DFT results

At the MACE-MPA-0+D3(BJ) (machine-learned potential) level, alpha-GaLiO2 shows a cell volume per atom of 9 Å3/atom. Experimentally, GaLiO2 (Pna21) has a volume of 10.75 Å³/atom (diffraction). At the GGA-PBE level, Li2TaNbO6 [P4/m] shows an enthalpy of formation of -2.6 eV/atom. At the r²SCAN level, K3NbO8 [I-42m] (remark: doubtful: it includes the strain energy of another functional's geometry) shows an enthalpy of formation of -1.5 eV/atom. At the GGA-PBE level, CsCl-type AgLi [Pm-3m] shows a density of 5.962 g/cc, an average nearest-neighbor distance of 2.749 angstrom, a lattice parameter a of 3.174 angstrom and an average of the 8 shortest interatomic distances from the Li site of 2.749 angstrom. Measurements on it find a density of 5.99 g/cm³ (CsCl type) and a = 3.174 Å (cubic).